DFT results

- diopside (calcium magnesium metasilicate): vdW-DF2 cell volume per atom 11.6 A^3/atom; vs observed: volume 10.98 Å³/atom (diffraction)
- Br1 In1 Sb2 Se4 (C2/m, #12): HSEsol enthalpy of formation -0.48 eV/atom
- blue gold (AuIn$_{2}$): BLYP longitudinal wave velocity v$_{l}$ 2.38 km/s, transverse acoustic velocity 1.17 km/s, Debye temperature T$_{D}$ 129 K; vs observed: Debye temperature 187 K
- gadolinium vanadate (I4$_{1}$/amd, #141): B3LYP c$_{33}$ 300 GPa, c$_{44}$ 46.2 GPa, c$_{66}$ 16.6 GPa
- Cs2Hg3S4 (Ibam): optB88-vdW cell volume per atom 29.9 A^3/atom; vs observed: volume 29.19 Å³/atom (293 K, diffraction)
- beta-cadmium tellurite, on the r2SCAN structure: G0W0 from r2SCAN, plus r2SCAN's shift by spin-orbit coupling calculated bandgap 4.33 eV; vs observed: CdTeO3 (phase not stated): band gap 3.9 eV (direct)
- Bi2 Ga4 O9 (Pbam, #55): revPBE cell volume per atom 14.0 A^3/atom; vs observed: volume 12.96 Å³/atom (diffraction)
- double perovskite Ca$_{2}$AlNbO$_{6}$: revPBE (remark: of the electrons alone, at long wavelengths) refraction index 2.14, birefringence 0.0181
- tetragonal thallium indium ditelluride: B3LYP enthalpy of formation -0.50 eV/atom
- B2 cobalt aluminide: revTPSS bulk modulus 199 GPa; vs observed: bulk modulus 162 GPa (CsCl type)
- orthorhombic LaGaO3 (Pnma), on the r2SCAN structure: LC-ωPBE calculated bandgap 10.97 eV; vs observed: band gap 4.4 eV (orthorhombic perovskite)
- ilmenite NiTiO3 (R-3): MS2 enthalpy of formation -2.37 eV/atom; vs observed: formation enthalpy -1202.4 kJ/mol (298 K)